DFT results

Within HSE06, orthorhombic ordered SnS0.25Se0.75 (space group Pmmm) (remark: without LO-TO splitting) is found to have a top optical phonon of 176 cm⁻¹.

trigonal Cs2LiInF6 (space group P-3m1) was studied in vdW-DF-cx (remark: without LO-TO splitting), where its top optical phonon equals 541 cm⁻¹.

GeO2 (space group Pna21) was studied in PET-MAD-S 1.6 (machine-learned potential) (remark: without LO-TO splitting), where its top optical phonon equals 938 cm⁻¹. Experiment gives GeO2 (rutile, P42/mnm) a highest zone-centre phonon of 870 cm⁻¹ (single crystal, nonpolarized backscattering Raman).

Within PBEsol, Ba2AgCuTe2F2 (space group P-4m2) (at 4 GPa) (remark: without LO-TO splitting) is found to have a top optical phonon of 260 cm⁻¹.